titanium manganese rhodium germanide TiMnRhGe in F-43m, No. 216, biaxially strained by +1.6% in the (001) plane
functional: HISS
cell volume per atom: 13.2 Å^3/atom

NbRh2 in P63/mmc
functional: DFT (PBEsol)
cell volume per atom: 14.9 Å^3/atom

Ca3SiO in Imma, No. 74
functional: PET-MAD-S 1.6 (machine-learned potential)
cell volume per atom: 20.7 Å^3/atom
measured: Ca3SiO (Pnma): volume 20.98 Å³/atom (diffraction)

h-MgO in P6_3/mmc, No. 194, pressurized to 2 GPa
functional: DFT (PBEsol)
lowest optical phonon frequency at Γ (imaginary shown as negative): 292.2 cm-1
mean κ_lat (T = 300 K): 79.92 W m⁻¹ K⁻¹
κph(300 K) perpendicular to the c axis: 57.15 W m⁻¹ K⁻¹
lattice thermal conductivity κL along c at 300 K: 125.4 W m⁻¹ K⁻¹
directionally averaged lattice thermal conductivity at 300 K without isotope scattering: 86.41 W m⁻¹ K⁻¹
measured: MgO (Fm-3m) at ambient pressure: thermal conductivity 34.3 W/(m K) (298 K), thermal conductivity 60 W/(m K) (295 K); MgO (cubic, Fm-3m) at ambient pressure: thermal conductivity 37.7 W/(m K) (311 K)

intermetallic Eu2CuZn in R3m, No. 160
functional: optPBE-vdW
cell volume per atom: 28.6 Å^3/atom

zirconium nickel phosphide ZrNi6P4 in P-6m2, No. 187
functional: SevenNet-l3i5 (machine-learned potential)
lowest optical phonon frequency at Γ (imaginary shown as negative): 71.33 cm-1

SiC in P42/mnm, -2% uniaxial strain along [100]
functional: HSE06 hybrid DFT
calculated band-gap energy: 3.03 eV
measured: unstrained SiC (2H, P63mc): band gap 3.2 eV

intermetallic Ta10ZrV in C2/m, No. 12
functional: PET-OMat-S (machine-learned potential)
cell volume per atom: 18.2 Å^3/atom

ordered ZnSn0.5Si0.5As1.5P0.5 in P1, No. 1
functional: DFT (PBEsol)
remark: without LO-TO splitting
top zone-centre optical mode: 431 cm-1

AlBN2 in Cm, No. 8, pressurized to 4.5 GPa
functional: r2SCAN+rVV10
calculated band-gap energy: 3.52 eV

intermetallic BaNi2Al2 in C2/m, No. 12
functional: optB86b-vdW
electronic DOS in a window of about ±0.2 eV centered on the Fermi energy: 0.633 states/eV per atom

intermetallic CoPdAgIn in Pmmm, No. 47, shear strain of +1.5% between the [001] and [010] directions
functional: v2-sregTM
electronic DOS in a window of about ±0.2 eV centered on the Fermi energy: 0.414 states/eV per atom
mean Fermi velocity ⟨vF⟩: 4.856 10⁵ m/s
DOS spin polarization near EF: -11.33 %
maximum local spin moment: 1.720 Bohr magnetons

ordered Cd0.25Hg0.75F2 in Pm, No. 6
functional: TM
cell volume per atom: 12.7 Å^3/atom

Sr2GeO4 in I4/mmm, No. 139, biaxially strained by +1.5% in the (001) plane
functional: DFT (PBEsol)
lowest optical phonon frequency at Γ (imaginary shown as negative): 120.7 cm-1
mean κ_lat (T = 300 K): 6.497 W m⁻¹ K⁻¹
κph(300 K) perpendicular to the c axis: 6.444 W m⁻¹ K⁻¹
lattice thermal conductivity κL along c at 300 K: 6.604 W m⁻¹ K⁻¹
directionally averaged lattice thermal conductivity at 300 K without isotope scattering: 6.522 W m⁻¹ K⁻¹

intermetallic Ir2Cu3 in C2/m, No. 12
functional: DFT-LDA
electronic DOS in a window of about ±0.4 eV centered on the Fermi energy: 0.618 states/eV per atom

ordered Mg0.2Zn0.8Se0.4Te0.6 in R3m, No. 160, uniaxially strained by +1% along [1-100]
functional: HSE06 hybrid DFT
length of lattice vector a: 4.283 Å
c-axis lattice parameter: 52.43 Å
mass density: 4.977 g/cm^3
mean NN distance: 2.572 Å
minimum distance from Mg to its nearest neighbors: 2.713 Å
longest Mg bond length in the first coordination shell: 2.794 Å